formula; symmetry; case; experiment; theory; result
AlTi4N5; P3m1; (10-13) surface; -; DFT-r2SCAN; surface energy per unit area 1.46 J m⁻²
LiTi4Ru6SnSb3; R3m, rhombohedral; -; -; r²SCAN+rVV10; computed band gap 0.57 eV
LiSc3Sb4; Pm-3m, cubic; -; -; DFT-r2SCAN; average volume per atom 25.2 Å3/atom
Ba2PI; R-3m; temperature: 300, bands: hse06, carriers: holes, doping: 19; -; phonons at Γ and the response to a field (r²SCAN+rVV10); "ε_static as supplied to AMSET 11.8; polar phonon effective energy ħω_eff 23 meV"
SrTaN2; R-3m, rhombohedral; -; -; DFT-r2SCAN; "density 9.35 g/cc; signed distance to the hull of all other phases (positive above) 144 meV per atom; cohesion energy 6.05 eV per atom; density of states at the Fermi level 0.34 per eV per atom"
NaYMg2Cd4Te8; P-3m1, trigonal; -; -; DFT-HSE06; computed band gap 1.95 eV
ScNbSe2; P63/mmc; -; -; DFT-r2SCAN; average volume per atom 18.8 Å3/atom
Mg6GeSb; P4/nmm, tetragonal; (101) face; -; DFT-r2SCAN; surface energy per unit area 0.70 J m⁻²
TlBiPo2; R-3m, rhombohedral; -; -; r²SCAN+rVV10; "rigidity modulus 19 GPa; elastic modulus 48 GPa"
LiNb6Ir; Pm-3, cubic; (312) face; -; DFT-r2SCAN; surface energy per unit area 2.40 J m⁻²
Sc4TiO8; Amm2; -; -; DFT (LDA); "density 3.70 g/cc; signed distance to the hull of all other phases (positive above) 29 meV per atom"
Au2Hg; Immm, orthorhombic; (121) face; -; r²SCAN+rVV10; surface energy per unit area 0.92 J m⁻²
MgZr2N3; I4/mmm, tetragonal; -; -; DFT-r2SCAN; "rigidity modulus 166 GPa; elastic modulus 403 GPa"
CoSbS; P2_13, cubic; -; -; r²SCAN+rVV10; "rigidity modulus 96 GPa; elastic modulus 229 GPa"
NdLuSc2O6; Ibca, orthorhombic; -; -; DFT-r2SCAN; "rigidity modulus 69 GPa; elastic modulus 182 GPa"
SrRh2Sb2; P4/nmm, tetragonal; (201) face; -; DFT-r2SCAN; electron work function 3.50 eV
rock-salt LuS; -; -; -; DFT-r2SCAN; "minimum over directions of the r2SCAN phonon-limited resistivity ρ at 300 K 25.83 μΩ cm; ratio of the largest to the smallest principal resistivity calculated with r2SCAN 1.00; phonon-limited resistivity at 77 K from the Ziman formula (r2SCAN) 5.44 μΩ cm; phonon-limited temperature coefficient of resistivity α (r2SCAN, 300 K) 0.348 % per K; Drude relaxation time at 300 K (r2SCAN) 3.5 fs; intraband plasma energy at the r2SCAN level 7.39 eV"
CaSn3; Pm-3m; -; volume = 26.49 Å³/atom (diffraction); DFT (LDA); average volume per atom 24.9 Å3/atom
o-Zr3N4; -; (100) face; -; DFT-r2SCAN; surface energy per unit area 1.59 J m⁻²
LiGaO2; Cm, monoclinic; -; -; DFT-r2SCAN; average electron effective mass 0.50 m_e
Hg2PoSe; Cmmm; (331) surface; -; r²SCAN+rVV10; surface energy per unit area 0.17 J m⁻²
Pt2HfO6; C2/m, monoclinic; -; -; DFT-HSE06; E_f -1.46 eV per atom
LiTi2Ru; Fm-3m, cubic; -; -; DFT-r2SCAN; total magnetic moment per atom 0.00 Bohr magnetons per atom
Ta3V2WC; Fd-3m, cubic; -; -; DFT-PBEsol; total magnetic moment per atom 0.00 Bohr magnetons per atom
K2NaInBi2; Ibam, orthorhombic; -; -; r²SCAN+rVV10; average volume per atom 35.5 Å3/atom
AgCuO2; P2_1/c, monoclinic; (001) face; -; DFT-r2SCAN; surface energy per unit area 1.13 J m⁻²
Cd3ZnGe2Te4Se2; R3m; -; -; r²SCAN+rVV10; E_f -0.40 eV per atom
Rb4FeCrO8; Cm, monoclinic; -; -; DFT-r2SCAN; ⁵⁷Fe Mössbauer quadrupole splitting ΔE_Q 0.10 mm/s
La2BiV3O12; C2/c, monoclinic; -; -; DFT-r2SCAN; bulk modulus K 114 GPa
LaRhPdSn2; P2_1/m, monoclinic; (010) face; -; DFT-r2SCAN; surface energy per unit area 1.05 J m⁻²
HgCdS4; P21/c; -; -; r²SCAN+rVV10; total magnetic moment per atom 0.00 Bohr magnetons per atom
NaSi2; P-3m1, trigonal; -; NaSi2 (tetragonal): density = 1.32 g/cm³; optB86b-vdW; "density 2.00 g/cc; signed distance to the hull of all other phases (positive above) 83 meV per atom; density of states at the Fermi level 0.42 per eV per atom"